DFT results

| Crystal | Symmetry | measured | Theory | Volume per atom [Å3/atom] |
|---|---|---|---|---|
| Cr3Si-type Nb3Sb | - | volume = 18.24 Å³/atom (diffraction) | r2SCAN | 18 |
| In3GaN4 | Cm | - | r2SCAN | 14 |
| In5La | Immm, orthorhombic | - | r2SCAN | 27 |
| AgMg2AlSe4 | I-42m | - | r2SCAN+rVV10 | 25 |
| MoAl12 | Im-3 | - | PBEsol | 16 |
| ZnCuAgSiTe4 | I-4, tetragonal | - | r2SCAN | 28 |
| ZrSrP2 | R-3m, rhombohedral | - | r2SCAN | 23 |
| CrVO4-type TiPO4 | - | volume = 11.09 Å³/atom (diffraction) | r2SCAN+U | 11 |
| In2Zn3Te6 | Cm, monoclinic | - | r2SCAN | 32 |
| Ca2PI | R-3m, rhombohedral | volume = 29.75 Å³/atom (diffraction) | r2SCAN | 30 |
| IrAl2Si2 | C2/m | - | r2SCAN | 15 |
| MnNaCl4 | C2/c, monoclinic | - | r2SCAN+rVV10 | 23 |